CoNi$_{8}$(301) surface [I4/mmm, No. 139] | r2SCAN meta-GGA | specific surface energy: 2.18 J/m²
Bi$_{2}$Se$_{2}$S [Pnma, No. 62] | HSE06+D3 | computed direct band gap: 1.42 eV | volumetric mass density: 7.95 g/cm^3 | energy above the convex hull of competing phases: -2 meV/atom
PbLuMn$_{2}$Te$_{8}$ [Amm2, No. 38] | r2SCAN+rVV10, for the best-conducting or the mean polarisation | first plasmon energy E$_{p}$ (best-conducting or mean polarisation): 1.93 eV
ScGa3S6 [P31] | r2SCAN meta-GGA | G: 20 GPa | Young's modulus: 50 GPa
FeAu$_{2}$CrO$_{4}$ [R$\bar{3}$m, No. 166] | r2SCAN+U (remark: the magnetic order is undecided) | magnetization M: 0.38 μB/atom
Mo2O3F [P21] | r2SCAN meta-GGA | formation enthalpy: -2.10 eV/atom
CuGaGe$_{2}$P$_{4}$ [I$\bar{4}$2m, No. 121] | r2SCAN+rVV10 | G: 60 GPa | Young's modulus: 147 GPa
CsCuTeS$_{3}$ [P2$_{1}$3, No. 198] | an optimally tuned hybrid (PBE-based) | tuned fraction of short-range exact exchange: 27.4 % | spatial spread of the Wannier orbital on which the hybrid functional is tuned: 2.44 Å²
CaB$_{2}$ [P6/mmm, No. 191] | anisotropic Eliashberg theory in PBEsol | T$_{c}$ (aniso. Eliashberg): 47.6 K
YHfPd$_{6}$(100) surface [Fm$\bar{3}$m, No. 225] | r2SCAN meta-GGA | specific surface energy: 1.92 J/m²
PbSn$_{2}$S$_{6}$ [P$\bar{3}$1m, No. 162] | HSE06+D3 | computed electronic band gap: 1.19 eV
HgSO$_{4}$ [Pmn2$_{1}$, No. 31] | r2SCAN+rVV10 | mean atomic volume: 12.6 Å³ per atom [measured: volume = 12.59 Å³/atom (diffraction)]
Al$_{3}$AsSe$_{2}$S(001) surface [Cm, No. 8] | r2SCAN+rVV10 | specific surface energy: 0.62 J/m²
K$_{5}$Se$_{3}$ [I4/m, No. 87] | r2SCAN+rVV10 | B$_{0}$: 22 GPa
ScPt2Si [Cmcm] | GGA-PBEsol | magnetization M: 0.00 μB/atom
BaAl$_{3}$ [P6$_{3}$/mmc, No. 194] | r2SCAN meta-GGA | volumetric mass density: 3.30 g/cm^3 | energy above the convex hull of competing phases: 84 meV/atom | cohesive energy (E$_{coh}$): 3.41 eV/atom | D(E$_{F}$): 0.82 per eV per atom
Sr$_{2}$InIrO$_{6}$ [C2/m, No. 12] | HSE06 hybrid DFT | computed electronic band gap: 1.39 eV
CdI2-type ZrTe$_{2}$ | r2SCAN+D4 | G: 18 GPa | Young's modulus: 43 GPa
Tl$_{4}$BaTe$_{7}$ [P4/mbm, No. 127] | r2SCAN+rVV10 | computed electronic band gap: 0.42 eV
Ga2Ge2O7 [C2/m] | G0W0 with spin-orbit coupling | computed electronic band gap: 5.34 eV
NbW$_{2}$C$_{3}$ [P$\bar{6}$m2, No. 187] | GGA-PBEsol | mean atomic volume: 10.4 Å³ per atom
CaNi$_{2}$O$_{4}$(111) surface [Pnma, No. 62] | r2SCAN meta-GGA | ionisation energy: 4.93 eV
MgCu$_{4}$As$_{2}$ [P4$_{2}$/mnm, No. 136] | GGA-PBEsol | formation enthalpy: -0.12 eV/atom
WReS$_{3}$Br [P$\bar{1}$, No. 2] | r2SCAN+rVV10 | formation enthalpy: -0.63 eV/atom
Tm$_{2}$Au$_{2}$In [P4$_{2}$/mnm, No. 136] | GGA-PBEsol (remark: 4f levels left out) | computed electronic band gap: 0.00 eV
NaY$_{4}$BiTe$_{4}$ [R$\bar{3}$m, No. 166] | r2SCAN meta-GGA | magnetization M: 0.00 μB/atom
Ga2BAsS2 [P3m1], carriers: holes, per-atom: 0.1 | r2SCAN meta-GGA | superconducting T$_{c}$ at 0.1 holes/atom (r2SCAN): 0.0 K | r2SCAN superconducting transition temperature from anisotropic theory with 0.1 holes per atom: 0.0 K | r2SCAN electron-phonon coupling constant λ at a doping of 0.1 holes per atom: 0.19 | Allen–Dynes log-average phonon frequency (0.1 holes/atom, r2SCAN): 30.6 meV
BaLa2O4 [Fd-3m] | r2SCAN, of the electrons alone, at long wavelengths | birefringence magnitude: 0.000 | RI: 1.928
AgTaO3 [R-3c], wavelength: 193 | HSE06 with independent particles, at long wavelengths | n(0) (HSE06, IPA): 2.22 | static birefringence Δn (HSE06, IPA): 0.002
RuRh3AgP12 [R-3] | r2SCAN+rVV10 | volumetric mass density: 5.69 g/cm^3 | cohesive energy (E$_{coh}$): 4.66 eV/atom | D(E$_{F}$): 0.131 per eV per atom
CdGa$_{26}$P$_{26}$S [R3m, No. 160] | r2SCANh | mean atomic volume: 20.3 Å³ per atom
Li$_{3}$MgGe$_{5}$ [Amm2, No. 38] | r2SCAN, from the optical spectrum | free-carrier plasma frequency ω$_{p}$: 6.22 eV